According to DFT-PBEsol, trigonal InYN$_{2}$ (P$\bar{3}$m1, No. 164) (at 2 GPa) has a mean electron effective mass of 0.31 electron masses.
According to DFT-PBEsol, orthorhombic lithium zinc phosphate (Pnma, No. 62) has a mean electron effective mass of 0.45 electron masses.
At the DFT-PBEsol level, rhombohedral GaIn$_{2}$ScO$_{6}$ (R3, No. 146) shows a mean electron effective mass of 0.28 electron masses.
At the optB88-vdW level, tetragonal SnZrPb$_{2}$O$_{6}$ (I4/m, No. 87) shows a mean electron effective mass of 0.32 electron masses.
According to PBE+D3(BJ), tetragonal MgSnO$_{2}$ (P4mm, No. 99) has a mean electron effective mass of 0.50 electron masses.
According to SCAN, InGa2AlO6 (R3) (+0.5% uniaxial strain along [1-100]) has a mean electron effective mass of 0.26 electron masses.
At the DFT-PBE level, monoclinic lanthanum tantalate (P2/c, No. 13) (on the lattice of YTaO4) shows a mean electron effective mass of 1.58 electron masses.
At the mBJ level, rhombohedral Zn$_{3}$Mg$_{2}$O$_{5}$ (R3m, No. 160) (-2% uniaxial strain along [0001]) shows a mean electron effective mass of 0.39 electron masses.
At the PW91 level, trigonal GeSi$_{3}$ (P3m1, No. 156) shows a mean electron effective mass of 0.28 electron masses.
At the PBE+D3(BJ) level, BiSbS3 (C2) (+3.6% biaxial strain in the (100) plane) (remark: doubtful: it relaxed to a cell whose proportions differ from the given one's by over 8%) shows a mean electron effective mass of 0.44 electron masses.
According to DFT-PBEsol, monoclinic hafnium oxide (P2$_{1}$/c, No. 14) (+1.5% biaxial strain in the (001) plane) has a mean electron effective mass of 1.32 electron masses.
According to vdW-DF-cx, hexagonal GaInS$_{2}$ (P$\bar{6}$m2, No. 187) has a mean electron effective mass of 0.15 electron masses.
At the TASK level, trigonal ScBN$_{2}$ (P3m1, No. 156) (at 5 GPa) (remark: doubtful) shows a mean electron effective mass of 0.85 electron masses.
At the DFT-PBEsol level, zinc-blende ZnS (-0.8% uniaxial strain along [001]) shows a mean electron effective mass of 0.17 electron masses. Measurements on unstrained ZnS (F-43m) find an electron mass of 0.2 m_e (infrared cyclotron resonance in pulsed fields).
At the rSCAN level, Ga2AlBN4 (Pm) (-3% biaxial strain in the (001) plane) shows a mean electron effective mass of 0.36 electron masses.
According to PBE+U, orthorhombic Ti$_{2}$SnPb$_{3}$O$_{9}$ (Cmmm, No. 65) (remark: doubtful) has a mean electron effective mass of 0.31 electron masses.
At the PBE+D3 level, SnGe2SiO8 (Immm) (+3% uniaxial strain along [001]) shows a mean electron effective mass of 0.25 electron masses.
According to PBEsol+U, tetragonal TiZr$_{2}$HfO$_{8}$ (P$\bar{4}$2m, No. 111) (remark: doubtful) has a mean electron effective mass of 2.71 electron masses.
According to DFT-PBEsol, tetragonal NaBrF (I4/mmm, No. 139) has a mean electron effective mass of 0.63 electron masses.
According to GLLB-SC, ScGa2AlO6 (R3) (-2.4% uniaxial strain along [0001]) has a mean electron effective mass of 0.42 electron masses.
At the GLLB-SC level, tetragonal SnTiCs$_{4}$Cl$_{12}$ (P4/mmm, No. 123) shows a mean electron effective mass of 4.66 electron masses.
At the PBE+D3(BJ) level, tetragonal Pb$_{3}$ZnO$_{4}$ (P4mm, No. 99) (+1% uniaxial strain along [100], other dimensions held) (remark: doubtful) shows a mean electron effective mass of 0.53 electron masses.
According to DFT (LDA), monoclinic Ge$_{4}$S$_{3}$Se$_{5}$ (C2, No. 5) (-1% biaxial strain in the (001) plane) has a mean electron effective mass of 0.45 electron masses.
According to DFT (r2SCAN), orthorhombic Ge$_{3}$Si$_{3}$N$_{8}$ (Imm2, No. 44) has a mean electron effective mass of 0.36 electron masses.
According to DFT-PBEsol, PbCaZr2O6 (Cmmm) has a mean electron effective mass of 0.64 electron masses.
According to DFT (LDA), orthorhombic Hf$_{3}$ZrO$_{8}$ (Cmmm, No. 65) (+1.8% shear strain between [001] and [100]) has a mean electron effective mass of 0.82 electron masses.
According to r2SCAN+D3(BJ), CsAu3SbCl (P3m1) (remark: doubtful: it relaxed to a cell whose proportions differ from the given one's by over 8%) has a mean electron effective mass of 0.19 electron masses.
According to DFT-PBEsol, trigonal SnZrSSe$_{3}$ (P3m1, No. 156) has a mean electron effective mass of 0.41 electron masses.
At the DFT (LDA) level, monoclinic PtSnS$_{4}$ (C2/m, No. 12) (+3% biaxial strain in the (001) plane) shows a mean electron effective mass of 0.42 electron masses.
At the AM05 level, GeTiO4 (P312) (+0.5% biaxial strain in the (0001) plane) shows a mean electron effective mass of 1.68 electron masses.
At the DFT (r2SCAN) level, orthorhombic AlGa$_{2}$AsSb$_{2}$ (Imm2, No. 44) shows a mean electron effective mass of 0.05 electron masses.
According to DFT-PBEsol, rhombohedral AlInO$_{3}$ (R32, No. 155) (on the lattice of InGaO3) has a mean electron effective mass of 0.23 electron masses.